Calculated properties

crystal	space group	system	functional	result	experiment
CrO6ScV2	#146	-	r²SCAN+U	net moment 0.00 μB per atom	-
Cs2FeNiO4	#8	double counting: following, kelvin: 600	PBEsol+DMFT at 600 K, paramagnetic	paramagnet's gap by DMFT 3.2 eV; paramagnet's largest lasting local moment along one axis by DMFT 4.5 μB; largest instantaneous local moment along one axis by DMFT 4.55 μB	-
IIrTe2	#14	-	r²SCAN+D4	volume 28.5 Å³ per atom	-
h-lithium manganese borate	-	-	DFT (PBE)	net moment 0.00 μB per atom	-
As2FMn2Rb3	#139	-	DFT (PBE)	energy of formation -0.90 eV per atom	-
Li2WO4	R-3	-	HSE06 hybrid DFT	volume 13.7 Å³ per atom	volume = 13.61 Å³/atom (diffraction)
BeO3Ti2	#38	treated as non-magnetic	r²SCAN+U	energy of formation -2.41 eV per atom	-
NaLiTe	F-43m	-	HSE06 hybrid DFT	calculated band gap 3.35 eV	-
BiLi4SbTl2	#166	-	DFT (PBE)	density 7.03 g/cm³; energy above competing phases 22 meV/atom; cohesive energy 2.36 eV/atom; states at Fermi level 0.002 per eV per atom	-
Ag3Ba2LiS4	#8	-	r²SCAN+rVV10	energy of formation -1.25 eV per atom	-
L12 Co3Ti	-	-	r2SCAN meta-GGA	largest atomic moment 1.33 μB; magnetisation 0.71 T; size of the spin polarisation at Fermi level 93 %	-
H6Mg3Os	#8	-	HSE06 hybrid DFT	calculated band gap 2.11 eV	-